{"compound": "rhombohedral Bi3W6Hf6Sb", "space_group": "No. 146", "method": "DFT (PBE)", "crystal density [g/cm3]": 15.46, "nearest-neighbor distance averaged over all atoms [angstrom]": 2.760, "lattice constant a [angstrom]": 7.587, "unit cell dimension c [angstrom]": 18.90, "average distance from Sb to its 12 nearest neighbors [angstrom]": 2.971, "average distance from Bi to its 12 nearest neighbors [angstrom]": 3.034}
{"compound": "A15 PtNb3", "space_group": "No. 223", "expt.": "density = 11.5 g/cm³, a = 5.165 Å (single crystal, 300 K, single-crystal X-ray diffraction)", "method": "DFT (PBE)", "crystal density [g/cm3]": 11.30, "nearest-neighbor distance averaged over all atoms [angstrom]": 2.668, "lattice constant a [angstrom]": 5.183, "average distance from Pt to its 12 nearest neighbors [angstrom]": 2.897}
{"compound": "cubic B4SbAs3", "space_group": "No. 215", "method": "DFT (PBEsol)", "crystal density [g/cm3]": 5.516, "nearest-neighbor distance averaged over all atoms [angstrom]": 2.108, "lattice constant a [angstrom]": 4.896, "average distance from Sb to its 4 nearest neighbors [angstrom]": 2.201, "average distance from As to its 4 nearest neighbors [angstrom]": 2.094}
{"compound": "monoclinic ZrSi2GeO8", "space_group": "No. 10", "method": "DFT (PBEsol)", "crystal density [g/cm3]": 5.107, "nearest-neighbor distance averaged over all atoms [angstrom]": 1.832, "lattice constant a [angstrom]": 4.420, "b lattice parameter [angstrom]": 2.870, "unit cell dimension c [angstrom]": 8.921, "β angle of the conventional unit cell [deg]": 90.76}
{"compound": "orthorhombic AlMg", "space_group": "No. 51", "method": "DFT (PBE)", "crystal density [g/cm3]": 2.208, "nearest-neighbor distance averaged over all atoms [angstrom]": 2.959, "average distance from Mg to its 12 nearest neighbors [angstrom]": 3.016, "average distance from Al to its 12 nearest neighbors [angstrom]": 3.004}
{"compound": "monoclinic VNb4Ta3C6N2", "space_group": "No. 8", "method": "r2SCAN meta-GGA", "crystal density [g/cm3]": 9.956, "nearest-neighbor distance averaged over all atoms [angstrom]": 2.191, "lattice constant a [angstrom]": 16.64, "b lattice parameter [angstrom]": 3.010, "unit cell dimension c [angstrom]": 7.675, "β angle of the conventional unit cell [deg]": 112.4}
{"compound": "cubic Ag4Br3Cl", "space_group": "No. 215", "method": "r2SCAN meta-GGA", "crystal density [g/cm3]": 4.971, "nearest-neighbor distance averaged over all atoms [angstrom]": 2.638, "lattice constant a [angstrom]": 6.180, "average distance from Br to its 4 nearest neighbors [angstrom]": 2.702, "average distance from Cl to its 4 nearest neighbors [angstrom]": 2.600}
{"compound": "tetragonal SnRb2Br5Cl", "space_group": "No. 107", "method": "DFT (PBE)", "crystal density [g/cm3]": 3.691, "nearest-neighbor distance averaged over all atoms [angstrom]": 2.879, "lattice constant a [angstrom]": 7.741, "unit cell dimension c [angstrom]": 10.88, "average Cl nearest-neighbor distance [angstrom]": 2.485, "average Br nearest-neighbor distance [angstrom]": 2.648}
{"compound": "Sr3CdIn2Al6Sb3", "space_group": "P31m", "method": "DFT (PBEsol)", "crystal density [g/cm3]": 4.572, "nearest-neighbor distance averaged over all atoms [angstrom]": 2.796, "lattice constant a [angstrom]": 7.734, "unit cell dimension c [angstrom]": 7.938, "average distance from In to its 4 nearest neighbors [angstrom]": 2.701, "average distance from Cd to its 4 nearest neighbors [angstrom]": 2.633}
{"compound": "Ag3LiCd2", "space_group": "P-3m1", "method": "DFT (PBEsol)", "crystal density [g/cm3]": 8.861, "nearest-neighbor distance averaged over all atoms [angstrom]": 2.785, "lattice constant a [angstrom]": 4.616, "unit cell dimension c [angstrom]": 5.641, "average distance from Cd to its 8 nearest neighbors [angstrom]": 2.831, "average distance from Li to its 8 nearest neighbors [angstrom]": 2.813}
{"compound": "trigonal NbTaN2Br2", "space_group": "No. 156", "method": "PBE+D3(BJ)", "crystal density [g/cm3]": 7.438, "nearest-neighbor distance averaged over all atoms [angstrom]": 2.255, "lattice constant a [angstrom]": 3.270, "unit cell dimension c [angstrom]": 22.26, "average distance from Nb to its 3 nearest neighbors [angstrom]": 2.335, "average distance from Ta to its 3 nearest neighbors [angstrom]": 2.059}
{"compound": "monoclinic GaAlIn3Y3N8", "space_group": "No. 8", "method": "DFT-LDA", "crystal density [g/cm3]": 7.058, "nearest-neighbor distance averaged over all atoms [angstrom]": 2.225, "lattice constant a [angstrom]": 21.06, "b lattice parameter [angstrom]": 3.256, "unit cell dimension c [angstrom]": 5.652, "β angle of the conventional unit cell [deg]": 95.33}
{"compound": "Ga4PN3", "space_group": "P-43m", "method": "DFT (PBE)", "crystal density [g/cm3]": 5.282, "nearest-neighbor distance averaged over all atoms [angstrom]": 2.057, "lattice constant a [angstrom]": 4.800, "average distance from P to its 4 nearest neighbors [angstrom]": 2.237, "average distance from N to its 4 nearest neighbors [angstrom]": 2.031}
{"compound": "InAlSb2", "space_group": "Pmn21", "method": "DFT (PBEsol)", "crystal density [g/cm3]": 5.032, "nearest-neighbor distance averaged over all atoms [angstrom]": 2.701, "lattice constant a [angstrom]": 4.474, "b lattice parameter [angstrom]": 7.733, "unit cell dimension c [angstrom]": 7.351, "average distance from Al to its 4 nearest neighbors [angstrom]": 2.687}
{"compound": "orthorhombic Y3Se2S", "space_group": "No. 71", "method": "DFT (PBEsol)", "crystal density [g/cm3]": 5.703, "nearest-neighbor distance averaged over all atoms [angstrom]": 2.748, "lattice constant a [angstrom]": 3.948, "b lattice parameter [angstrom]": 5.601, "unit cell dimension c [angstrom]": 12.03, "average distance from S to its 6 nearest neighbors [angstrom]": 2.727}
{"compound": "HfZrO4", "space_group": "I41/a", "method": "DFT (PBEsol)", "crystal density [g/cm3]": 8.420, "lattice constant a [angstrom]": 5.054, "unit cell dimension c [angstrom]": 10.31}
{"compound": "Ag2Cr3SeS5Te", "space_group": "P3", "method": "DFT (PBEsol)", "crystal density [g/cm3]": 6.016, "nearest-neighbor distance averaged over all atoms [angstrom]": 2.349, "lattice constant a [angstrom]": 5.431, "unit cell dimension c [angstrom]": 7.981, "average distance from S to its 3 nearest neighbors [angstrom]": 2.275, "average distance from Se to its 3 nearest neighbors [angstrom]": 2.418}
{"compound": "tetragonal Ag4SrBaO4", "space_group": "No. 119", "method": "DFT (PBEsol)", "crystal density [g/cm3]": 6.904, "nearest-neighbor distance averaged over all atoms [angstrom]": 2.145, "lattice constant a [angstrom]": 5.719, "unit cell dimension c [angstrom]": 10.60, "average distance from Ba to its 6 nearest neighbors [angstrom]": 2.768, "average distance from Sr to its 6 nearest neighbors [angstrom]": 2.709}
{"compound": "cubic AgNa3I4", "space_group": "No. 215", "method": "DFT (PBE)", "crystal density [g/cm3]": 3.287, "nearest-neighbor distance averaged over all atoms [angstrom]": 2.965, "lattice constant a [angstrom]": 7.019, "average distance from Ag to its 4 nearest neighbors [angstrom]": 2.889, "average distance from Na to its 4 nearest neighbors [angstrom]": 3.093}
{"compound": "SiGeO4", "space_group": "C2221", "method": "DFT (PBE)", "crystal density [g/cm3]": 2.979, "nearest-neighbor distance averaged over all atoms [angstrom]": 1.655, "lattice constant a [angstrom]": 7.180, "b lattice parameter [angstrom]": 7.189, "unit cell dimension c [angstrom]": 7.114, "average distance from Si to its 4 nearest neighbors [angstrom]": 1.636}
{"compound": "cubic PdRbCsCl6", "space_group": "No. 216", "method": "DFT (PBEsol)", "crystal density [g/cm3]": 3.558, "nearest-neighbor distance averaged over all atoms [angstrom]": 2.588, "lattice constant a [angstrom]": 10.01, "average distance from Rb to its 12 nearest neighbors [angstrom]": 3.545, "average distance from Cs to its 12 nearest neighbors [angstrom]": 3.545}
{"compound": "trigonal SnGeTi2O8", "space_group": "No. 143", "method": "r2SCAN meta-GGA", "crystal density [g/cm3]": 2.525, "nearest-neighbor distance averaged over all atoms [angstrom]": 1.785, "lattice constant a [angstrom]": 5.700, "unit cell dimension c [angstrom]": 9.701, "average distance from Ge to its 4 nearest neighbors [angstrom]": 1.736, "average distance from Sn to its 4 nearest neighbors [angstrom]": 1.930}
{"compound": "monoclinic Tl3NSeS2", "space_group": "No. 8", "method": "DFT (PBE)", "crystal density [g/cm3]": 6.891, "nearest-neighbor distance averaged over all atoms [angstrom]": 2.338, "lattice constant a [angstrom]": 6.929, "b lattice parameter [angstrom]": 9.698, "unit cell dimension c [angstrom]": 6.195, "β angle of the conventional unit cell [deg]": 116.9}
{"compound": "orthorhombic Zn2Cd2Se3S", "space_group": "No. 42", "method": "DFT (PBE)", "crystal density [g/cm3]": 5.059, "nearest-neighbor distance averaged over all atoms [angstrom]": 2.477, "lattice constant a [angstrom]": 8.277, "b lattice parameter [angstrom]": 8.323, "unit cell dimension c [angstrom]": 11.90, "average distance from S to its 4 nearest neighbors [angstrom]": 2.480}
{"compound": "Pt3ZnS4O2", "space_group": "Amm2", "method": "DFT (PBE)", "crystal density [g/cm3]": 8.353, "nearest-neighbor distance averaged over all atoms [angstrom]": 2.220, "lattice constant a [angstrom]": 3.488, "b lattice parameter [angstrom]": 8.394, "unit cell dimension c [angstrom]": 11.01, "average distance from O to its 3 nearest neighbors [angstrom]": 2.152}
{"compound": "orthorhombic GeSnSi2O8", "space_group": "No. 71", "method": "DFT (PBE)", "crystal density [g/cm3]": 5.431, "nearest-neighbor distance averaged over all atoms [angstrom]": 1.842, "lattice constant a [angstrom]": 5.788, "b lattice parameter [angstrom]": 6.213, "unit cell dimension c [angstrom]": 6.385, "average distance from Si to its 6 nearest neighbors [angstrom]": 1.832}
{"compound": "Mg3ZnSO3", "space_group": "Amm2", "method": "DFT (PBEsol)", "crystal density [g/cm3]": 3.994, "nearest-neighbor distance averaged over all atoms [angstrom]": 2.159, "lattice constant a [angstrom]": 3.172, "b lattice parameter [angstrom]": 9.095, "unit cell dimension c [angstrom]": 6.294, "average distance from O to its 6 nearest neighbors [angstrom]": 2.216}
{"compound": "monoclinic Se5S", "space_group": "No. 5", "method": "PBE+D3(BJ)", "crystal density [g/cm3]": 4.880, "nearest-neighbor distance averaged over all atoms [angstrom]": 2.354, "lattice constant a [angstrom]": 12.16, "b lattice parameter [angstrom]": 4.150, "unit cell dimension c [angstrom]": 6.983, "β angle of the conventional unit cell [deg]": 124.5}
{"compound": "monoclinic Mg3Cs3Br7Cl2", "space_group": "No. 12", "method": "r2SCAN meta-GGA", "crystal density [g/cm3]": 3.847, "nearest-neighbor distance averaged over all atoms [angstrom]": 2.830, "lattice constant a [angstrom]": 13.14, "b lattice parameter [angstrom]": 7.636, "unit cell dimension c [angstrom]": 10.51, "β angle of the conventional unit cell [deg]": 115.6}
{"compound": "trigonal TiZrO2", "space_group": "No. 150", "method": "DFT (PBE)", "crystal density [g/cm3]": 5.995, "nearest-neighbor distance averaged over all atoms [angstrom]": 2.112, "lattice constant a [angstrom]": 5.185, "unit cell dimension c [angstrom]": 6.107, "average distance from Ti to its 3 nearest neighbors [angstrom]": 2.141, "average distance from Zr to its 3 nearest neighbors [angstrom]": 2.169}
{"compound": "AsP3", "space_group": "R-3m", "method": "r2SCAN+D3(BJ)", "crystal density [g/cm3]": 3.960, "nearest-neighbor distance averaged over all atoms [angstrom]": 2.302, "lattice constant a [angstrom]": 7.068, "unit cell dimension c [angstrom]": 9.762, "average distance from As to its 3 nearest neighbors [angstrom]": 2.443, "average distance from P to its 3 nearest neighbors [angstrom]": 2.318}
{"compound": "AlInO3", "space_group": "R32", "method": "DFT (PBEsol)", "crystal density [g/cm3]": 5.951, "nearest-neighbor distance averaged over all atoms [angstrom]": 1.973, "lattice constant a [angstrom]": 5.192, "unit cell dimension c [angstrom]": 13.61, "average distance from Al to its 6 nearest neighbors [angstrom]": 1.954}